DFT results

[GGA-PBE] ordered AlP0.5Sb0.5 in R3m, rhombohedral: calculated energy band gap = 0.33 eV
[revTPSS] AgScF4 in P4/mmm, at 4 GPa: calculated energy band gap = 2.41 eV
[vdW-DF-cx] ordered Sn0.625Ge0.375O in P4mm, tetragonal, P4mm configuration, 33% heteroatomic pairs: calculated energy band gap = 0.67 eV
[PBE+D3(BJ)] NaLaS2 in I41/amd, tetragonal, input structure in space group I41/amd: calculated energy band gap = 2.26 eV
[HSE] demicheleite-(Cl) (BiSCl) in Pnma, orthorhombic, at 3 gigapascals: calculated energy band gap = 2.41 eV; vs expt.: BiSCl (SbSI type, Pnma) at ambient pressure: band gap 1.89 eV
[PBE+D3(BJ)] ZrPtS2Se2 in C2/m, monoclinic, +1% equibiaxial strain in (100), other strain components zero: calculated energy band gap = 0.00 eV
[GGA-PBEsol] FeIrMn2 in Fm-3m, cubic, +0.5% [001] uniaxial strain: calculated energy band gap = 0.00 eV
[GGA-PBE] ordered CoNiAs1.5P0.5 in Pmm2, orthorhombic, at 15 gigapascals: calculated energy band gap = 0.00 eV
[GGA-PBE] TiNbN2 in C2/m, monoclinic: calculated energy band gap = 0.00 eV
[HSE06@PBE] ordered W0.5Mo0.5S0.5Se1.5 in Cm, monoclinic, sheared by +1.8% between the [010] and [100] axes (remark: doubtful: the k-points may have missed a band edge, or a crossing of bands): calculated energy band gap = 1.23 eV
[rev-vdW-DF2] α-PbO in P4/nmm, tetragonal: calculated energy band gap = 1.31 eV; vs expt.: band gap 1.9 eV (tetragonal alpha-PbO, optical measurement)
[GGA-PBE] Na2HCl in R-3m, rhombohedral, -2.4% equibiaxial strain in (0001): calculated energy band gap = 4.16 eV